| crystal | space group | system | method | remark | result | expt. |
|---|---|---|---|---|---|---|
| CsCl-type FeV | - | (001) in-plane biaxial strain of -3% | DFT (LDA) | - | mean density of states in a window of roughly ±0.2 eV centred on EF 1.642 states/eV per atom; mean Fermi velocity ⟨vF⟩ 2.662 10⁵ m/s; maximum atom-resolved spin moment 0.000 Bohr magnetons | unstrained FeV (CsCl type, ordered, Pm-3m): ordered moment 1.14 μB (for Fe, approximate, derived from sublattice moments of 80% ordered sample) |
| Lu₄O | Pm3̄m | - | DFT (LDA) | - | average volume per atom 20.1 Å³ per atom | - |
| ZrTiPdIn | P4mm | - | MACE-MPA-0 (machine-learned potential) | without LO-TO splitting | highest phonon wavenumber at q = 0 (without LO–TO splitting) 198 1/cm | - |
| ordered CdS₀.₅Se₀.₅ | P4̄m2 | - | PBEsol on HSE06 bands + spin-orbit coupling | doubtful | 300 K electron mobility averaged over x, y and z 542.7 cm² V⁻¹ s⁻¹; μn (⊥ c, T = 300 K) 545.8 cm² V⁻¹ s⁻¹; μe along c at room temperature 536.3 cm² V⁻¹ s⁻¹; 300 K hole mobility μp, avg. over crystal directions 40.57 cm² V⁻¹ s⁻¹; in-plane (ab) hole mobility at room temperature 44.02 cm² V⁻¹ s⁻¹; hole mobility μh along [001] at room temperature 33.66 cm² V⁻¹ s⁻¹ | - |
| Ni2In-type magnesium silicide | - | - | LDA (VWN)+SOC | - | mean density of states in a window of roughly ±0.2 eV centred on EF 0.417 states/eV per atom | - |
| In₄Al₂PSb₅ | P3m1 | (0001) in-plane biaxial strain of +3% | DFT-HSE06 | - | average volume per atom 32.9 Å³ per atom | - |
| RbCdYBr₅Cl | P1 | uniaxially strained by -1% along [001] | DFT-PBEsol | - | strain energy per atom 0.069 meV/atom; uniaxial normal stress (compression negative) -0.062 GPa | - |
| MgHgZnCdTe₄ | Cm | ε_biax = -3% in the (010) plane, all other strains zero | SevenNet-l3i5 (machine-learned potential) | - | min. optical phonon freq. at Γ (imag. as negative) 15.74 1/cm | - |
| Ta3Ir2In3 | P-62m | - | mBEEF | - | calculated band-gap energy 0.00 eV | - |
| BeZnS₂ | P3m1 | - | PBEsol on HSE06 bands + spin-orbit coupling | - | 300 K electron mobility averaged over x, y and z 73.01 cm² V⁻¹ s⁻¹; μn (⊥ c, T = 300 K) 77.41 cm² V⁻¹ s⁻¹; μe along c at room temperature 64.19 cm² V⁻¹ s⁻¹; electron mobility μe in the loading direction at room temperature 77.41 cm² V⁻¹ s⁻¹; average electron mobility perpendicular to the stress at room temperature 70.80 cm² V⁻¹ s⁻¹; 300 K hole mobility μp, avg. over crystal directions 49.09 cm² V⁻¹ s⁻¹ | - |
| Mg3Mn3Se4Te2 | P3m1 | - | r²SCAN+rVV10 | not the ground state | E_form -1.02 eV atom⁻¹ | - |
| TaNbGe | Fmmm | uniaxially strained by +1% along [001] | DFT-r2SCAN | - | min. optical phonon freq. at Γ (imag. as negative) 77.79 1/cm | - |
| Ba₂SnS₃ | C2/c | - | DFT-r2SCAN | - | hole eff. mass (directional harmonic avg.) 0.883 m0; highest Γ-point phonon frequency of the simulation cell 245.9 1/cm | - |
| Pd₂AuIn₃ | P3̄m1 | - | DFT-HSE06 | - | compression modulus 104 GPa | - |
| Mg₃Pt₆Co₂Ni | C2/m | - | DFT-r2SCAN | - | mean density of states in a window of roughly ±0.4 eV centred on EF 0.558 states/eV per atom; spin polarization near the Fermi level -41.88 %; highest Γ-point phonon frequency of the simulation cell 361.1 1/cm; maximum atom-resolved spin moment 2.197 Bohr magnetons; ΔH_mix relative to MgPt₂Ni (Cmmm) and MgPt₂Co (Cmmm) 6.204 meV/atom | - |
| Na₂RuBr₆ | R3̄ | - | TM | - | mean density of states in a window of roughly ±0.2 eV centred on EF 0.464 states/eV per atom; spin polarization near the Fermi level -99.74 %; maximum atom-resolved spin moment 1.409 Bohr magnetons | - |
| Ta2WMoC2 | Pm | - | DFT (LDA) | - | mean density of states in a window of roughly ±0.2 eV centred on EF 0.420 states/eV per atom | - |
| Cu₂AgVTe₄ | P4̄2m | - | SCAN | - | hole eff. mass (directional harmonic avg.) 0.404 m0 | - |
| BaMgAsH | P3m1 | - | DFT-PBEsol | - | min. optical phonon freq. at Γ (imag. as negative) 96.03 1/cm; average electronic part of the relative permittivity 8.713; zero-frequency electronic refractive index (directional average) 2.952 | - |
| stannite ZnAg₂SnTe₄ | - | - | DFT-PBEsol | without LO-TO splitting | highest phonon wavenumber at q = 0 (without LO–TO splitting) 186 1/cm | - |
| rhombohedral potassium niobate | - | (112̄0) in-plane biaxial strain of +0.8% | DFT-r2SCAN | - | average volume per atom 13.2 Å³ per atom | unstrained KNbO3 (P4mm): volume 12.98 Å³/atom (diffraction) |
| RuRhInSn | F-43m | - | DFT-HSE06 | - | min. optical phonon freq. at Γ (imag. as negative) 157.9 1/cm | - |
| AuAsO₂ | P2₁/m | ε_biax = +1.6% in the (001) plane, all other strains zero | DFT-r2SCAN | - | strain energy per atom 2.083 meV/atom; average in-plane normal stress (+ tensile, − compressive) 1.274 GPa | - |
| Zr₂Nb₂CN₃ | P4mm | - | DFT-PBEsol | - | E_form -1.40 eV atom⁻¹ | - |